DFT results

[HSE06 hybrid DFT] BiAuSr (P-6m2): cell volume per atom = 30.8 Å^3/atom [lab value: BiAuSr (P63/mmc): volume 28.80 Å³/atom (diffraction)]
[DFT (PBEsol)] CuFeCl3I (P1) (remark: not the ground state; doubtful: the gap is so narrow that the bands may be crossed or inverted): calculated Eg = 0.13 eV
[r2SCAN meta-GGA] Cs2H2Te (C2/c), +2% biaxial strain in the (010) plane, other dimensions held: elastic strain energy = 2.046 meV atom⁻¹, mean in-plane stress σ∥ (positive = tensile) = 0.442 GPa
[DFT (PBEsol)] Au2SiSe3 (Cmc21): energy at which optical absorption first reaches 10 per micrometre = 2.112 eV, R(589 nm) = 31.92 %, real refractive index (589 nm) = 3.532, Im(ñ) at 589 nm = 0.461, real refractive index (193 nm) = 1.674, Im(ñ) at 193 nm = 1.960
[r2SCAN meta-GGA] Cr3Ti4C2N5 (R3m): cell volume per atom = 9.4 Å^3/atom
[PET-MAD-S 1.6 (machine-learned potential)] IrLaMgGe2 (I-4m2), uniaxially strained by +2.4% along [001]: cell volume per atom = 19.7 Å^3/atom
[N12] Ir3FeHf2 (Cmmm), uniaxially strained by +0.75% along [001]: magnetic moment = 0.30 μB/atom
[HSE06+D3(BJ)] Se (C2/c), biaxially strained by +1% in the (001) plane, cell otherwise fixed: calculated minimum direct energy gap = 1.857 eV [lab value: unstrained Se (P3221): smallest direct gap 1.95 eV (at an unstated temperature)]
[DD-RSH-CAM] PbH3Cl (Cmc21), at 1 GPa: calculated minimum direct energy gap = 5.875 eV
[DFT (PBEsol)] Cu2CdI4 (I-42m): formation energy = -0.49 eV/atom
[SCAN0] BaNiCl6 (R-3m): calculated minimum direct energy gap = 1.976 eV
[OFR2] Ir2MnHf (Fm-3m): cell volume per atom = 15.5 Å^3/atom
[DFT (PBEsol)] Ni2CoFe (Imm2), using the RuCoNi2 cell parameters: magnetic moment = 1.40 μB/atom
[DFT (PBEsol)] C8H24Cl2AuN4O8 (P-1): density of electronic states g(E) within roughly 0.4 eV on either side of the Fermi level = 0.060 states/eV per atom
[r2SCAN meta-GGA] Sr2CuNiO3Se (P4/nmm): density of electronic states g(E) within roughly 0.4 eV on either side of the Fermi level = 0.349 states/eV per atom, spin polarisation in the vicinity of the Fermi level = 25.62 %, largest on-site spin moment = 1.068 μ_B
[SCAN] Zn2AuGe (P4/mmm): formation energy = 0.00 eV/atom
[r2SCAN meta-GGA] AuAgSn4 (R-3m): density of electronic states g(E) within roughly 0.4 eV on either side of the Fermi level = 0.406 states/eV per atom
[DFT (PBEsol)] CuCoW2Nb4 (R-3m): cell volume per atom = 15.6 Å^3/atom
[DFT (PBEsol)] IrFe5 (Cmmm): cell volume per atom = 11.8 Å^3/atom
[DFT (PBEsol)] AgAlGeSe4 (I-4): compression modulus = 37 GPa
[DFT (PBEsol)] Cu2Ni2Co3 (R3m): magnetic moment = 0.83 μB/atom
[r2SCAN meta-GGA] Sr2Si3 (Cmcm), +1.2% (001) biaxial strain: largest Si–ligand distance in the first coordination shell = 2.420 Å, ε⊥ (normal to the (001) plane) = -0.654 %
[r2SCAN meta-GGA] Mo2InCsO8 (P-3m1): calculated Eg = 4.63 eV
[DFT (PBEsol)] SnGaTi4 (P-6m2), +0.5% (0001) biaxial strain: density of electronic states g(E) within roughly 0.2 eV on either side of the Fermi level = 1.030 states/eV per atom, elastic strain energy = 0.355 meV atom⁻¹, mean in-plane stress σ∥ (positive = tensile) = 1.503 GPa
[PET-OMat-S (machine-learned potential)] thortveitite-type Mg2As2O7 (C2/m), -1% uniaxial strain along [010]: cell volume per atom = 12.3 Å^3/atom [lab value: unstrained Mg2As2O7 (C2/m): volume 11.77 Å³/atom (diffraction)]
[rev-vdW-DF2] RbVOBr4 (C2) (remark: doubtful): electron band mass = 2.86 m_0
[HSE06 hybrid DFT] GaPt6Ge (I-42m), +0.8% (001) biaxial strain: calculated Eg = 0.00 eV
[LAK] Al2CuNiRu2 (P4mm): calculated Eg = 0.00 eV
[DFT (PBEsol)] In3Cu2Ti3 (P-62m): magnetic moment = 0.01 μB/atom
[r²SCAN+rVV10] SiN2 (Pa-3), uniaxially strained by -2.4% along [001] (remark: doubtful): hole effective mass mh* harmonically averaged over directions = 0.716 m_0
[EV93] NiSr3N2O (P4/mmm): largest on-site spin moment = 1.016 μ_B
[r²SCAN+rVV10] MoSn2S2Se4 (P3m1), at 3 GPa: density of electronic states g(E) within roughly 0.2 eV on either side of the Fermi level = 0.162 states/eV per atom